Simulation summary

* B2 CoGa, (001)-plane biaxial strain: -1.5%: GGA-PBEsol (remark: doubtful: differences from other cells or methods may come from unequal k-meshes, smearings or other settings) lowest zone-center optical phonon frequency (negative if imaginary) 243.1 1/cm
* CuGaO2 (space group R-3m), using the CuInO2 cell parameters: r²SCAN calculated band-gap energy 0.25 eV; vs lab value: unstrained CuGaO2 (phase not stated): optical gap = 3.6 eV (direct absorption edge, at F and L points)
* L12 Co3Ta, (111)-plane biaxial strain: -3%: EAM (force field) average volume per atom 11.9 Å³ per atom; vs lab value: unstrained Co3Ta (Pm-3m): volume = 12.36 Å³/atom (diffraction)
* GeO (space group P4/nmm): r²SCAN+rVV10 (remark: doubtful: the cell is unstable against strain in DFT) elastic stiffness c11 138.2 GPa, elastic stiffness c12 147.6 GPa, elastic stiffness c13 9.97 GPa, elastic stiffness c33 53.50 GPa, elastic stiffness c44 36.98 GPa
* Al2TaNbO8 (space group Cm): SevenNet-l3i5 (machine-learned potential) lowest zone-center optical phonon frequency (negative if imaginary) 99.74 1/cm
* AgCsF2 (space group R-3m): LDA (remark: doubtful) orientationally averaged effective hole mass (harmonic average) 2.578 mₑ
* C2Pb5Si3 (space group Cm): PET-OMat-S (machine-learned potential) lowest zone-center optical phonon frequency (negative if imaginary) 10.33 1/cm
* Co2CuNi (space group R-3m): PET-OMat-S (machine-learned potential) enthalpy of formation 0.07 eV atom⁻¹
* In3Ga3WO12 (space group R3), +1% biaxial strain in the (0001) plane: LDA calculated smallest direct gap 1.910 eV
* ScBP2 (space group P3m1): PBE+D3(BJ) enthalpy of formation -0.45 eV atom⁻¹
* Al3As5Ga3N (space group Pm): PET-MAD-S 1.6 (machine-learned potential) Hill-averaged shear modulus G_H 44.86 GPa, Young's modulus (Voigt–Reuss–Hill average) 112.3 GPa
* Ge5PbSn2 (space group P3m1): GGA-PBEsol electronic DOS in a window of about ±0.2 eV centered on the Fermi energy 0.257 states/eV per atom
* Se (space group P3121), +2% biaxial strain in the (0001) plane: LDA average volume per atom 23.6 Å³ per atom; vs lab value: unstrained Se (P3221): volume = 27.10 Å³/atom (diffraction)
* BePb4SSe4 (space group I4mm): rev-vdW-DF2 average volume per atom 26.8 Å³ per atom
* CuPt-ordered Ga0.5Al0.5As: PBE0@PBE calculated smallest direct gap 1.964 eV
* Fe2O6PbZr (space group R3), +1% uniaxial deformation along [0001]: SevenNet-0 (machine-learned potential) ΔE vs. the undeformed cell 0.509 meV/atom, σ_uniaxial (tensile > 0) 1.304 GPa